HfNBr in Pmmn
functional: r2SCAN+D3(BJ)
average volume per atom: 21.1 Å³/atom
measured: volume = 21.12 Å³/atom (diffraction)